Calculated properties

According to DFT (r2SCAN), theta-MnN (I4/mmm) (+2.4% biaxial strain in the (001) plane) has a strain normal to the (001) plane of -1.109 %.

According to DFT (PBEsol), Ti2Cu2Si2AsP (P4mm) has a phonon-limited resistivity at 300 K of 29 μΩ cm.

At the PET-MAD-S 1.6 (machine-learned potential) level, TiIrAl3 (No. 156) shows a lowest optical phonon at the zone centre (negative if imaginary) of 115.8 cm⁻¹.

At the hybrid DFT (HSE06) level, Zr2Al (No. 140) (uniaxial [100] strain of +1.5%) (remark: without LO-TO splitting) shows a top optical phonon of 370 cm-1.

According to N12-SX, BaZnO2 (Cmcm) (+3% biaxial strain in the (010) plane, other dimensions held) has a calculated band gap of 3.7 eV.

At the hybrid DFT (HSE06) level, MgGeN2 (No. 166) ((10-10)-plane biaxial strain: -1%) shows a calculated band gap of 3.8 eV. When MgGeN2 (Pna21) is measured, the band gap is 4.28 eV (film, optical transmittance).

According to hybrid DFT (HSE06), AuCuCoSn (No. 156) (under 5 GPa) has a calculated band gap of 0.0 eV.

At the PET-OMAD-S (machine-learned potential) level, MoRh2Zn (I4/mmm) shows a lowest optical phonon at the zone centre (negative if imaginary) of 137.9 cm⁻¹.